1. TeO2Cl2 (P4/mmm): HSE06+D3(BJ) calculated smallest direct gap 1.688 eV
2. Rh4Ni3PtGe4 (P-43m, No. 215), under 9 GPa pressure: OFR2 density of states within about 0.4 eV of the Fermi level 0.434 states/eV per atom
3. MgPbZn4Te6 (P3m1, No. 156): PBEsol mean electron mass 0.68 m_e
4. GePb3 (Pmmn, No. 59): MACE-MPA-0 (machine-learned potential) energy of formation 0.28 eV/atom
5. Ti2BiSb3 (Fmm2, No. 42), -0.5% (001) biaxial strain: PBEsol+DMFT largest lasting moment of a d shell in the paramagnet 0.084 μB, largest instantaneous moment of a d shell 1.651 μB, mass enhancement of the quasiparticles 1.144
6. Ni2GeO4 (Fd-3m): DD-r2SCANH onset of strong absorption (10 per μm) 4.277 eV, reflectance at 589 nm 11.75 %, refractive index at 589 nm 2.043, extinction coefficient at 589 nm 0.000, refractive index at 193 nm 2.611, extinction coefficient at 193 nm 0.610
7. Ca3Fe2O4Cl2 (I4/mmm, No. 139): PBEsol (remark: without LO-TO splitting) top optical phonon 571 cm-1
8. ordered Zr0.8Ti0.2In (P4/mmm, No. 123): SevenNet-0 (machine-learned potential) (remark: without LO-TO splitting) top optical phonon 186 cm-1
9. TaO2 (I41/amd, No. 141): PBEsol density of states within about 0.2 eV of the Fermi level 0.223 states/eV per atom, energy relative to the rutile structure 2.07 meV/atom
10. Co4In3Ge (P4/mmm), at 10 GPa: PBEsol+DMFT largest lasting moment of a d shell in the paramagnet 0.250 μB, largest instantaneous moment of a d shell 1.358 μB, mass enhancement of the quasiparticles 1.512
11. Pb2Hg2SSe3 (R3m): HISS+SOC calculated band gap 0.91 eV
12. WMoIr2Co4 (Amm2), -0.5% biaxial strain in the (001) plane: PBEsol net moment 0.15 μB/atom
13. Ag3InP2O8 (C2/m, No. 12): AK13 mean electron mass 0.50 m_e
14. Ag2Li2TiS4 (Cm, No. 8): PBEsol volume 20.4 Å³/atom
15. Ba2RhAu (R3m, No. 160): TM (remark: doubtful) mean Fermi velocity 1.787 10⁵ m/s
16. RhCo4 (I4/m, No. 87): TASK net moment 1.70 μB/atom
17. Ru3Ag2NiAl2 (P4/mmm): PBEsol density 9.495 g/cm³, mean distance to the nearest neighbour 2.606 Å, lattice constant a 2.768 Å, lattice constant c 14.42 Å, mean distance from the Ag site to its 12 nearest neighbours 2.800 Å
18. Nb3Ag4 (I4/mmm, No. 139): r2SCAN density 9.543 g/cm³, mean distance to the nearest neighbour 2.799 Å, lattice constant a 3.401 Å, lattice constant c 21.36 Å, mean distance from the Ag site to its first shell of neighbours 2.974 Å
19. MnFe2Ni (P4/mmm, No. 123), -1.6% (001) biaxial strain: MACE-MPA-0 (machine-learned potential) volume 11.0 Å³/atom
20. C8H16N2O8S2 (P-1, No. 2), under 6 GPa pressure: HSE06+D3 volume 7.6 Å³/atom; vs experiment: C8H16N2O8S2 (P-1) at ambient pressure: volume 9.32 Å³/atom (295 K, diffraction)
21. CaMgFeGa2 (P4/mmm): PBEsol+DMFT (remark: not the ground state) largest lasting moment of a d shell in the paramagnet 0.342 μB, largest instantaneous moment of a d shell 1.717 μB, mass enhancement of the quasiparticles 1.323
22. Sc5In2N7 (C2/m), C2/m order with 33% unlike pairs: r2SCAN density 5.540 g/cm³, mean distance to the nearest neighbour 2.245 Å, lattice constant a 10.68 Å, lattice constant b 3.224 Å, lattice constant c 9.680 Å, β of the conventional cell 96.20 °
23. CaSiP2O8 (C2/c, No. 15), -2.4% uniaxial deformation along [001]: r2SCAN lattice constant a 15.42 Å, lattice constant b 4.996 Å, lattice constant c 7.511 Å, density 3.292 g/cm³, mean distance to the nearest neighbour 1.613 Å, shortest distance from P to its first shell of neighbours 1.501 Å
24. Ni3In2Bi (P63/mmc): MACE-MPA-0 (machine-learned potential) energy of formation -0.07 eV/atom
25. GaAl3As4 (R3m): PBEsol (remark: doubtful) mean electronic relative permittivity 10.56, long-wavelength refractive index (mean over directions) 3.250; vs experiment: Al0.75Ga0.25As (alloy, F-43m): refractive index 3.027 (film, at 1550 nm, m-line grating coupling)
26. MnIr4CuAl2 (P4/mmm, No. 123): PBEsol (remark: doubtful) net moment 0.00 μB/atom
27. SrPb5Te6 (C2/m, No. 12): MS1 calculated band gap 1.14 eV
28. SnSc2Se2Te2 (C2), C2 order: LDA (remark: doubtful: it includes the strain energy of another functional's geometry) energy relative to the Imm2 order -9.991 meV/atom
29. Ni5Cu (P-6m2, No. 187), -1.5% (0001) biaxial strain: MEAM (force field) volume 10.8 Å³/atom
30. InB2 (P6/mmm, No. 191): r2SCAN (remark: doubtful) refractive index at 589 nm 0.396
31. C6H8S4 (P1, No. 1), under 4 GPa pressure: rVV10 (remark: doubtful) hole mass (harmonic mean over directions) 2.079 m_e
32. CuGeBi2 (I-42d, No. 122): PBEsol energy of formation 0.29 eV/atom